Simulation summary

According to PBEsol, HgMgSeTe (space group R3m, #160) (+2.25% shear strain between [11-20] and [0001]) has a lowest ω$_{opt}$(Γ) (< 0 if imaginary) of 29.43 cm-1.
At the HSE06 level, rock-salt YbS (space group Fm-3m) shows a calculated lowest direct bandgap of 1.104 eV.
At the PBE+D3(BJ) level, WMoS4 (space group P-6m2) (-1.2% biaxial strain in the (0001) plane) (remark: without LO-TO splitting) shows a maximum zone-center phonon frequency (no LO-TO splitting) of 472 cm-1.
According to LDA, VWS2Se2 (space group P3m1) has an average DOS within approximately ±0.2 eV of the Fermi level of 0.498 states/eV per atom, a spin polarisation in the vicinity of the Fermi level of -14.15 % and a largest on-site spin moment of 0.365 μ_B.
According to PBE+D3(BJ), orthorhombic SiS$_2$ (space group Ibam, #72) (-1.5% uniaxial strain along [010]) has a distance from silicon to the furthest atom in its first coordination sphere of 2.140 Å and a mean ε$_{trans}$ of 0.593 %.
According to MACE-MPA-0 (machine-learned potential), a sheet of SnGeSe2 (+4.8% biaxial strain in its plane) has an elastic strain energy of 29.73 meV per atom and a mean normal membrane stress (tension positive) of 1.849 N/m.
According to LDA, Os4HgPb (space group P-6m2) (remark: doubtful: it includes the strain energy of another functional's geometry) has a ΔE$_f$ of 1.2 eV/atom.
According to PBEsol, SnSiGe$_2$O$_8$ (space group P$\bar{1}$, #2) (-0.5% biaxial strain in the (001) plane) has an electron effective mass m* of 0.22 mₑ.
At the PBEsol level, cristobalite-type BAsO$_4$ (-0.75% biaxial strain in the (110) plane) shows an ε$_s$ of 6.
At the LDA level, NbGeC$_2$ (space group P3m1, #156) (on the lattice of NbSiC2) shows a calculated energy band gap of 0.0 eV.
At the PBEsol level, InTaN$_2$O (space group C2/m, #12) shows an electron effective mass m* of 0.44 mₑ.
At the PET-OMat-S (machine-learned potential) level, a sheet of Cd2AsCl shows a lowest ω$_{opt}$(Γ) (< 0 if imaginary) of 32.84 cm-1.
At the PBEsol level, SnGeO$_4$ (space group Pmn2$_1$, #31) (+4.5% uniaxial strain along [100]) shows a unit-cell edge length a of 3.204 Å, a unit cell dimension b of 9.086 Å, a length of lattice vector c of 4.510 Å, a ρ$_{calc}$ of 6.459 g/cc, a ⟨d$_{NN}$⟩ of 1.941 Å and a shortest Ge nearest-neighbour distance of 1.850 Å.
At the r2SCAN level, Nb$_2$CAs MAX phase (+2.4% biaxial strain in the (0001) plane) shows a strain along the (0001) plane normal of -1.826 %.
As measured, HfO2 (P21/c) has a = 5.117, b = 5.175, c = 5.291 Å (on the paper's own axes). As measured, unstrained HfO2 (monoclinic, baddeleyite type, P21/c) has a density of 10.108 g/cm³ (298 K, X-ray density). According to PBEsol, monoclinic HfO2 (space group P21/c) (+4.5% biaxial strain in the (001) plane) has a unit-cell edge length a of 5.306 Å, a unit cell dimension b of 5.389 Å, a length of lattice vector c of 5.097 Å, a ρ$_{calc}$ of 9.788 g/cc, a ⟨d$_{NN}$⟩ of 2.123 Å and a shortest Hf nearest-neighbour distance of 2.095 Å.
At the PBE level, Mn$_2$AuAl (space group P4/mmm, #123) shows an average DOS within approximately ±0.4 eV of the Fermi level of 0.649 states/eV per atom and a largest on-site spin moment of 3.377 μ_B.
According to PBE+U, Na$_2$LiGdGa$_8$ (space group P6/mmm, #191) has a magnetization M of 0.0 μ_B/atom.
At the PBE level, Zr$_2$CN (space group Pmmn, #59) shows a mean atomic volume of 13 Å3/atom.
At the GLLB-SC level, Zr$_2$HfGeO$_8$ (space group Cm, #8) (on the lattice of Zr2TiGeO8) (remark: doubtful) shows an orientationally averaged effective hole mass (harmonic average) of 5.583 mₑ.
Experiment gives ZrC (Fm-3m) a zone-centre TO phonon of 13 THz (zone-centre optical mode, TO and LO not distinguished). According to PBEsol, rock salt ZrC (remark: without LO-TO splitting) has a maximum zone-center phonon frequency (no LO-TO splitting) of 444 cm-1.
At the r2SCAN level, SnSi$_2$Ge$_3$ (space group Imm2, #44) shows a calculated energy band gap of 0.5 eV.
At the PET-OMat-S (machine-learned potential) level, Ga$_3$PAsSb (space group P3m1, #156) shows a mean atomic volume of 25 Å3/atom.
At the GFN1-xTB (tight binding) level, NbWSSe$_3$ (space group P3m1, #156) shows a mean atomic volume of 18 Å3/atom.
At the PET-OMat-S (machine-learned potential) level, HfGeO4 (space group I41/a) (-1.5% uniaxial strain along [100]) shows an elastic strain energy of 2.367 meV per atom and a uniaxial stress (tension positive) of -4.699 GPa.
At the PBE+D3(BJ) level, MgSnO$_2$ (space group P4mm, #99) shows a mean atomic volume of 17 Å3/atom.
At the HSE06@PBE level, GeSi3O8 (space group C2) (-0.8% uniaxial strain along [100]) shows a calculated energy band gap of 6.6 eV.
According to RPBE, perovskite SrVO$_3$ (spins ferromagnetic) has an average DOS within approximately ±0.4 eV of the Fermi level of 0.349 states/eV per atom and a spin polarisation in the vicinity of the Fermi level of 24.59 %.
When SiC (3-layer polytype, F-43m) at ambient pressure is measured, the highest zone-centre phonon is 795 cm⁻¹ (Raman). According to r2SCAN+rVV10, SiC (space group P6$_3$/mmc, #194) (at 4 GPa) (remark: without LO-TO splitting) has a maximum zone-center phonon frequency (no LO-TO splitting) of 1049 cm-1.
At the MACE-MPA-0 (machine-learned potential) level, IrRhCu$_6$ (space group P$\bar{6}$m2, #187) (at 12 GPa) shows a mean atomic volume of 12 Å3/atom.
According to PBE+U, Sr$_2$TiSnO$_6$ (space group P4/mmm, #123) (at 4 GPa) (remark: doubtful) has an electron effective mass m* of 0.84 mₑ.
At the LDA level, CuPt-ordered GaAlAs$_2$ (at 1 GPa) (remark: without LO-TO splitting) shows a maximum zone-center phonon frequency (no LO-TO splitting) of 372 cm-1.
At the PBE level, HfPtTi (space group Pnma, #62) (at 10 GPa) shows an average DOS within approximately ±0.4 eV of the Fermi level of 0.933 states/eV per atom.